DFT results

## CsScBr3 (space group P63/mmc)
PBEsol results
crystal density: 4.390 g/cm3
nearest-neighbor distance averaged over all atoms: 2.924 Å
cell parameter a: 7.713 Å
c: 6.131 Å
average Sc-site bond length (8 nearest neighbors): 2.798 Å

## Zn2As2O7 (space group C2/m)
PBEsol results
crystal density: 5.007 g/cm3
nearest-neighbor distance averaged over all atoms: 1.754 Å
cell parameter a: 6.567 Å
unit-cell parameter b: 8.497 Å
c: 4.800 Å
angle between the a and c axes of the conventional cell: 103.6 °

## HfW (space group P4/mmm)
PBEsol results
crystal density: 16.54 g/cm3
nearest-neighbor distance averaged over all atoms: 2.792 Å
cell parameter a: 2.792 Å
c: 4.667 Å
average Hf-site bond length (12 nearest neighbors): 2.968 Å

## cubic TiC
PBE results
crystal density: 4.880 g/cm3
nearest-neighbor distance averaged over all atoms: 2.168 Å
cell parameter a: 4.336 Å
average Ti-site bond length (6 nearest neighbors): 2.168 Å
measured: density 4.94 g/cm³ (fcc), a = 4.3 Å (rock-salt)

## CoCu (space group Pm-3m)
PBEsol results
crystal density: 9.360 g/cm3
nearest-neighbor distance averaged over all atoms: 2.417 Å
cell parameter a: 2.790 Å
smallest separation between any copper atom and another atom: 2.417 Å

## zinc-blende GaBi (space group F-43m)
LDA results
crystal density: 7.518 g/cm3
nearest-neighbor distance averaged over all atoms: 2.714 Å
cell parameter a: 6.268 Å
average Bi-site bond length (4 nearest neighbors): 2.714 Å

## RbLaSn2O6 (space group I-42m)
PBEsol results
crystal density: 6.876 g/cm3
nearest-neighbor distance averaged over all atoms: 2.180 Å
cell parameter a: 5.693 Å
c: 8.312 Å
average Rb-site bond length (8 nearest neighbors): 2.813 Å

## Na2ReMoO6 (space group R-3)
PBE results
crystal density: 6.025 g/cm3
nearest-neighbor distance averaged over all atoms: 2.075 Å
cell parameter a: 5.487 Å
c: 13.45 Å
average Na-site bond length (3 nearest neighbors): 2.634 Å

## K4PbTe3 (space group I4/mcm)
r2SCAN results
crystal density: 4.212 g/cm3
nearest-neighbor distance averaged over all atoms: 3.285 Å
cell parameter a: 9.328 Å
c: 13.53 Å
average K-site bond length (9 nearest neighbors): 3.712 Å

## Hf3Si3N8 (space group R3)
PBEsol results
crystal density: 7.569 g/cm3
nearest-neighbor distance averaged over all atoms: 1.803 Å
cell parameter a: 9.133 Å
c: 6.667 Å
average Hf-site bond length (4 nearest neighbors): 2.081 Å

## SiC3O8 (space group C2)
PBEsol results
crystal density: 3.079 g/cm3
nearest-neighbor distance averaged over all atoms: 1.390 Å
cell parameter a: 5.929 Å
unit-cell parameter b: 5.904 Å
c: 5.921 Å
angle between the a and c axes of the conventional cell: 90.32 °

## SnZnSe2 (space group P3m1)
PBEsol results
crystal density: 4.966 g/cm3
nearest-neighbor distance averaged over all atoms: 2.539 Å
cell parameter a: 3.972 Å
c: 8.371 Å
average Sn-site bond length (4 nearest neighbors): 2.957 Å

## CsCl-type LiAu
PBE results
crystal density: 11.12 g/cm3
nearest-neighbor distance averaged over all atoms: 2.704 Å
cell parameter a: 3.122 Å
average Au-site bond length (8 nearest neighbors): 2.704 Å

## Fe5Co3Pt2 (space group P4/mmm)
LDA results
crystal density: 12.16 g/cm3
nearest-neighbor distance averaged over all atoms: 2.441 Å
cell parameter a: 2.669 Å
c: 16.22 Å
average Pt-site bond length (14 nearest neighbors): 2.748 Å

## Na2TaNbO6 (space group P4/mmm)
PBEsol results
crystal density: 5.653 g/cm3
nearest-neighbor distance averaged over all atoms: 2.130 Å
cell parameter a: 3.938 Å
c: 7.877 Å
smallest separation between any niobium atom and another atom: 1.969 Å

## SnSe2O6 (space group P21/c)
PBE results
crystal density: 4.284 g/cm3
nearest-neighbor distance averaged over all atoms: 1.767 Å
cell parameter a: 4.924 Å
unit-cell parameter b: 8.728 Å
c: 7.299 Å
angle between the a and c axes of the conventional cell: 112.9 °
measured: density 4.68 g/cm³ (β, monoclinic, single crystal, calculated from X-ray cell), a = 4.784, b = 8.529, c = 6.943 Å (single crystal, single-crystal X-ray diffraction, on the paper's own axes)

## AlGaS2Te (space group Imm2)
r2SCAN results
crystal density: 3.709 g/cm3
nearest-neighbor distance averaged over all atoms: 2.344 Å
cell parameter a: 7.106 Å
unit-cell parameter b: 7.130 Å
c: 10.19 Å
average Al-site bond length (4 nearest neighbors): 2.364 Å

## Sr3Zr3In2C2 (space group P-4m2)
r2SCAN results
crystal density: 5.494 g/cm3
nearest-neighbor distance averaged over all atoms: 2.595 Å
cell parameter a: 4.877 Å
c: 10.04 Å
average Zr-site bond length (2 nearest neighbors): 2.355 Å

## InGaAlSb3 (space group P3m1)
PBEsol results
crystal density: 5.206 g/cm3
nearest-neighbor distance averaged over all atoms: 2.685 Å
cell parameter a: 4.412 Å
c: 21.82 Å
average Sb-site bond length (4 nearest neighbors): 2.712 Å

## Sc3BTl (space group Pm-3m)
PBEsol results
crystal density: 5.862 g/cm3
nearest-neighbor distance averaged over all atoms: 2.506 Å
cell parameter a: 4.629 Å
average Tl-site bond length (12 nearest neighbors): 3.273 Å
measured: a = 4.52 Å (antiperovskite)

## Ti2PN (space group P4/mmm)
PBE results
crystal density: 4.602 g/cm3
nearest-neighbor distance averaged over all atoms: 2.329 Å
cell parameter a: 3.293 Å
c: 4.681 Å
average Ti-site bond length (6 nearest neighbors): 2.333 Å

## cubic perovskite SrNbO3, -1% [001] uniaxial strain
PBEsol results
crystal density: 5.904 g/cm3
nearest-neighbor distance averaged over all atoms: 2.164 Å
shortest center-to-vertex distance in the Nb coordination polyhedron: 1.986 Å
first-shell Nb bond distance (max.): 2.011 Å
avg. transverse strain εT: 0.233 %

## TiCo (space group P-6m2)
PBE results
crystal density: 6.539 g/cm3
nearest-neighbor distance averaged over all atoms: 2.519 Å
cell parameter a: 2.875 Å
c: 3.789 Å
average Co-site bond length (12 nearest neighbors): 2.697 Å

## Si
PBEsol results
crystal density: 2.323 g/cm3
nearest-neighbor distance averaged over all atoms: 2.354 Å
cell parameter a: 5.436 Å
average Si-site bond length (4 nearest neighbors): 2.354 Å
measured: density 2.329 g/cm³ (diamond, 300 K), a = 5.43 Å (face-centred cubic)